crystal & symmetry & system & method & atomic volume [Å3/atom] & experimental value \\
\hline
Nb$_8$C & P2$_1$/m & - & r²SCAN & 16.7 & - \\
V$_2$OCl$_4$ & P4$_2$/mmc & - & r²SCAN+U+rVV10 & 22.1 & - \\
Li$_{13}$Mn$_4$(PO$_4$)$_3$P$_4$ & I-42m & - & HSE06 & 12.2 & - \\
ZnCo3Sb4O14 & P63 & - & r²SCAN+U & 12.8 & - \\
Li4Mn9Fe2GeO16 & P-4m2 & - & r²SCAN+U & 12.3 & - \\
MoH$_2$F$_8$ & P1 & - & r²SCAN+rVV10 & 12.2 & - \\
NaPdZn & Pmmm & - & r²SCAN & 21.7 & - \\
Mn(NH$_2$)$_2$ & P4$_2$/nmc & - & r²SCAN+rVV10 & 8.6 & Mn(NH2)2 (I41/acd): volume = 9.42 Å³/atom (diffraction) \\
Ti$_9$PbSi$_2$C$_6$ & R3m & - & r²SCAN & 12.6 & - \\
Mg$_3$Ta$_2$N$_4$ & P2/m & - & r²SCAN & 11.5 & - \\
Zr$_2$As$_2$Te & R-3m & - & r²SCAN+rVV10 & 23.3 & - \\
CdMn$_4$Se$_5$ & Cmcm & - & r²SCAN+rVV10 & 20.3 & - \\
Ti$_2$NbAl$_2$ & P2$_1$/m & - & r²SCAN & 16.5 & - \\
Sr$_3$Tm$_2$Si$_5$ & P2$_1$/m & - & r²SCAN & 24.9 & - \\
Hf2FeRh2Sn2 & P-4m2 & - & LDA & 17.2 & - \\
In$_2$TaO$_5$ & Cmmm & - & r²SCAN & 16.1 & - \\
TaWO$_4$ & I4$_1$md & - & r²SCAN & 11.4 & - \\
AuNbSe$_4$ & C2/m & - & r²SCAN+rVV10 & 23.5 & - \\
CuBi3 & R-3m & - & r²SCAN+rVV10 & 27.0 & - \\
Pt$_2$TcO$_6$ & P-31m & - & r²SCAN & 10.7 & - \\
Zn$_3$CrN$_4$ & P-43m & - & r²SCAN & 11.2 & - \\
Ga$_3$Te$_2$ & R-3m & - & r²SCAN+rVV10 & 28.5 & - \\
Co$_2$NbSi & Pnma & - & r²SCAN & 12.5 & - \\
K$_2$Na$_2$VMo$_3$O$_{12}$ & P4mm & spin-unpolarized & r²SCAN & 11.5 & - \\